N3 Nb2 V1 (P-6m2) (under 4 GPa) was studied in DFT (LDA), where its electronic density of states near the Fermi level (within about 0.2 eV) equals 0.154 states/eV per atom.
A nanosheet of Cl2 Ni1 O8 (-0.5% in-plane biaxial strain) was studied in RPBE+U, where its ionization potential (IP) equals 8.8 eV.
CsRbSc2Se4 (C2/m) (-1% uniaxial strain along [001]) was studied in DFT-PBE, where its cell volume per atom equals 29 Å^3/atom.
Within rev-vdW-DF2, WMoBi2I2 (P-6m2) is found to have an E_form of 0.4 eV/atom.
Measurements on unstrained MgO (NaCl type, Fm-3m) find a band gap of 8.0 eV. h-magnesium oxide (P6₃/mmc) (+1.5% uniaxial deformation along [0001]) was studied in AM05, where its calculated electronic band gap equals 3.1 eV.
Experiment gives SnS (Pnma) a shear modulus of 23.1 GPa (at room temperature, from the speeds of sound, on a sintered polycrystal), a Young's modulus of 39.6 GPa (ultrasonic pulse echo) and a Poisson's ratio of 0.251 (polycrystal, 97% dense, ultrasonic longitudinal and transverse speeds). rock-salt SnS (Fm-3m) was studied in DFT-r2SCAN, where its Hill shear modulus equals 33.46 GPa, its VRH-averaged elastic modulus E equals 84.38 GPa, its C11 equals 144.1 GPa, its C12 equals 16.23 GPa, its C44 equals 21.01 GPa and its Poisson's ratio (Voigt–Reuss–Hill average) equals 0.261.
Within RPBE+D3, In1 Li1 O1 (C2/m) (under 4 GPa) is found to have an electronic density of states near the Fermi level (within about 0.4 eV) of 0.128 states/eV per atom.
Within PET-MAD-S 1.6 (machine-learned potential), ordered Mg₀.₁₂₅Hg₀.₁₂₅Zn₀.₇₅S (P3m1) is found to have a bulk modulus B0 of 69 GPa.
Within DFT-PBEsol, Re1 S2 Te2 W1 (P-6m2) is found to have an electronic density of states near the Fermi level (within about 0.2 eV) of 0.352 states/eV per atom.
Measurements on unstrained NaZnF3 (Pnma) find a volume of 11.72 Å³/atom (293 K, diffraction). perovskite sodium zinc fluoride ((001)-plane biaxial strain: -1.5%) was studied in CHGNet 0.3.0 (machine-learned potential), where its cell volume per atom equals 12 Å^3/atom.
Within DFT-PBEsol, Y5Sb3 (P63/mcm) (+1% uniaxial strain along [1-100]) is found to have an avg. transverse strain εT of -0.269 %.
Within PET-OMat-S (machine-learned potential), Al2PAs (Pm) is found to have a cell volume per atom of 22 Å^3/atom.
Co2 Ir1 Rh1 (R-3m) was studied in DFT-PBEsol (remark: doubtful), where its net spin moment equals 1.0 μB per atom.
Within PET-OMAD-S (machine-learned potential), ScBN2 (P4/mmm) is found to have a cell volume per atom of 9 Å^3/atom.
Within DFT (LDA), Al2 As6 Ga3 In1 (P3m1) is found to have a cell volume per atom of 23 Å^3/atom.
Within DFT (LDA), Ga10 Ni2 Sc1 Y1 (Pmmm) is found to have an E_form of -0.5 eV/atom.
Cu1 Ti1 W2 (R3m) was studied in DFT-PBEsol, where its electronic density of states near the Fermi level (within about 0.2 eV) equals 1.071 states/eV per atom, its unscreened plasma energy averaged over polarisation directions equals 4.862 eV, its free-carrier plasma energy in the ab plane equals 5.490 eV, its Drude plasma energy ħω_p along the c axis equals 3.260 eV, its mean ρ0 × λ over crystal directions equals 7.952 10⁻¹⁶ Ω m² and its basal-plane resistivity scaling figure of merit (ρ0λ) equals 6.382 10⁻¹⁶ Ω m².
Within DFT-PBE, Ir1 Nb1 O8 Ru2 (Imm2) (under 2.5 GPa) is found to have an electronic density of states near the Fermi level (within about 0.4 eV) of 0.489 states/eV per atom.
Experiment gives RbBr (rocksalt, Fm-3m) a band gap of 7.4 eV. RbBr (Pm-3m) was studied in PBEsol+D3(BJ), where its calculated electronic band gap equals 4.3 eV.
Al2 Co1 Ru1 (P4/mmm) was studied in DFT-PBEsol, where its lowest optical phonon frequency at Γ (imaginary shown as negative) equals 183.5 1/cm.
Nb1 O8 Rh1 Sr4 (C2/m) was studied in DFT-PBE, where its cell volume per atom equals 15 Å^3/atom.
ordered Hg₀.₅Zn₀.₅S₀.₅Se₀.₅ (R3m) ((0001)-plane biaxial strain: +1%) was studied in DFT (LDA), where its cell volume per atom equals 23 Å^3/atom.
Within WC, Co3 Pd1 Si4 (R3) is found to have an electronic density of states near the Fermi level (within about 0.2 eV) of 0.424 states/eV per atom.
Within PBE+D3(BJ), S1 Se5 Sn3 (P3m1) (-1.5% uniaxial deformation along [0001]) is found to have an avg. transverse strain εT of 0.210 %.